Simulation summary

At the r2SCANh level, FrK2As (space group Fm-3m, no. 225) shows a theoretical largest spacing between adjacent energy levels near the Fermi level of 1.465 eV and a theoretical E_LUMO − E_HOMO of 1.465 eV.
According to HSE, Sc4HfTiO10 (space group Cm) has a theoretical largest spacing between adjacent energy levels near the Fermi level of 4.989 eV and a theoretical E_LUMO − E_HOMO of 4.989 eV.
According to HSE, a neutral Mg-on-Ga antisite defect (MgGa) in ordered MgGa1.5Al0.5O4 (space group R3m, no. 160) (28 atoms/cell) has a theoretical largest spacing between adjacent energy levels near the Fermi level of 4.139 eV, a theoretical E_LUMO − E_HOMO of 0.593 eV, a net μ_spin per cell of 1 μ_B and a largest single-site spin moment (m_max) of 0.396 μ_B.
According to r²SCAN, a thin film exposing the (100) face of YZrAs (film thickness ~8 Å, plane indexed on the ordered lattice) has a vacuum work function of 3.6 eV.
At the r²SCAN level, a neutral vacant Ti site (VTi) in lithium titanium pyrophosphate (space group P21, no. 4) (44-atom supercell, referenced to the pure elements) (remark: doubtful: a label or description may not fit the structure that was computed) shows a defect formation energy of 5.1 eV.
According to PET-OMAD-S (machine-learned potential), the SbTeSe (100) surface (space group C2/m, no. 12) (slab thickness = 18.8 Å) has a specific surface energy of 0.2 J/m².
At the r²SCAN level, Co5NiAl2 (space group Amm2, no. 38) shows a N(E) within ~0.4 eV of EF of 0.909 states/eV per atom, a spin polarization near EF of -64.56 % and a largest single-site spin moment (m_max) of 1.647 μ_B.
According to GGA-PBEsol, a Te-on-Sb substitution (TeSb) (next to 4 In) in ordered In0.8Al0.2As0.6Sb0.4 (space group R3m, no. 160) (1 out of 8) (remark: doubtful) has a N(E) within ~0.4 eV of EF of 0.130 states/eV per atom.
At the HSEsol level, a neutral Mo-on-Nb antisite defect (MoNb) in NbMoO4 (space group I-4m2, no. 119) (30 atoms/cell) (remark: doubtful: the run may have ended in a false, metastable or unconverged electronic or spin state) shows a N(E) within ~0.4 eV of EF of 0.233 states/eV per atom.
At the GGA-PBEsol level, an As-on-Se substitution (AsSe) (site 2 of 3) in Mg2CdSe3 (space group Cc, no. 9) (1 out of 18) shows an energy of substitution of 2.8 eV.
According to HSE, a neutral Se vacancy (next to 1 Cu, 1 Sc and 2 Zr) in ScCuZrSe4 (space group Imma) (28-atom cell) has a theoretical largest spacing between adjacent energy levels near the Fermi level of 0.669 eV and a theoretical E_LUMO − E_HOMO of 0.000 eV.
According to MACE-MPA-0 (machine-learned potential), the Ag3Zn3Al2 (010) surface (space group C2/m, no. 12) (slab thickness = 4.6 Å) has a specific surface energy of 0.6 J/m².
At the GGA-PBEsol level, C substituting for P in Y8As4P3S (space group R-3m) (1 in 6) shows a N(E) within ~0.4 eV of EF of 0.149 states/eV per atom.
At the r2SCAN+D3(BJ) level, Ag7Al (space group C2/m) shows a N(E) within ~0.4 eV of EF of 0.277 states/eV per atom.
At the SG4 level, the (11-20) surface of ZrHgS2 (space group R-3m) (3.6 Å film) (remark: doubtful: it includes the strain energy of another functional's geometry) shows a specific surface energy of 0.4 J/m².
According to GGA-PBEsol, a neutral vacant Ga site (VGa) in a sheet of ordered In0.5Ga0.5Te (36 atoms/cell) has a vacuum work function of 5.3 eV.
At the BEEF-vdW level, Zr2Ni2Si3 (space group P21/m, no. 11) shows a N(E) within ~0.4 eV of EF of 0.476 states/eV per atom.
At the r²SCAN level, Ti4Nb4Rh (space group I4/mmm) shows a N(E) within ~0.2 eV of EF of 1.419 states/eV per atom.
According to GGA-PBEsol, the (10-10) surface of hcp Ba (space group P63/mmc) (15.0 Å film) has a N(E) within ~0.2 eV of EF of 1.794 states/eV per atom.
At the PET-MAD-S 1.6 (machine-learned potential) level, V2CSn MAX phase shows a formation enthalpy of -0.4 eV per atom.
According to GAM, MnC6N6H8O2 (space group C2/m) has a largest single-site spin moment (m_max) of 4.557 μ_B.
According to HSEsol, Ag2GeS3 (space group Cc) has a theoretical bandgap energy of 1.4 eV. As measured, Ag2GeS3 (Cmc21) has an optical gap of 2.04 eV (extrapolated as for an indirect gap, at an unstated temperature, by diffuse reflectance, on a polycrystalline sample).
According to GGA-PBEsol, the tantalum dioxide (110) surface (space group I41/a, no. 88) (slab thickness = 10.2 Å) has a vacuum work function of 3.7 eV.
At the GGA-PBEsol level, YRhZn3Cd (space group R3m, no. 160) shows a mass density of 8.454 g/cm^3, a mean NN distance of 2.684 Å, a cell length a of 5.093 Å, a c-axis length of 13.13 Å, a mean Zn–neighbor distance (6 nearest neighbors) of 2.576 Å and a mean Cd–neighbor distance (6 nearest neighbors) of 2.636 Å.